First-principles data

Task: estimate the HSE06+D3 result for Hf2S (P63/mmc).
Answer: calculated E_gap 0.00 eV

Task: estimate the r2SCAN+rVV10 result for Bi2(PO4)Cl3 (P21/m).
Answer: ρ 5.33 g/cm3, ΔE vs. competing phases 65 meV atom⁻¹ and cohesive energy per atom 4.11 eV atom⁻¹

Task: estimate the r2SCAN+rVV10 result for SrCuIO6 (R3).
Answer: formation energy -1.19 eV atom⁻¹

Q: What does r2SCAN give for tetragonal CsAuBr3 perovskite?
A: The ρ is 5.41 g/cm3, the ΔE vs. competing phases is -46 meV atom⁻¹ and the cohesive energy per atom is 2.66 eV atom⁻¹.

Task: estimate the PBE result for Pd3Sn7Sb2 (P3m1).
Answer: atomic volume 25.2 Å³/atom

Task: estimate the HSE06 result for HgSb2O6 (P-31m).
Answer: calculated Eg (direct) 2.97 eV

Task: estimate the r2SCAN+rVV10 result for Cs2TcI6 (Fm-3m).
Answer: ρ 5.06 g/cm3, ΔE vs. competing phases -81 meV atom⁻¹ and cohesive energy per atom 2.88 eV atom⁻¹

Q: What does r2SCAN give for α-potassium tetrahydridoborate (F-43m)?
A: The atomic volume is 12.1 Å³/atom.
Measurements on KBH4 (P42/nmc) find a volume of 12.01 Å³/atom (diffraction).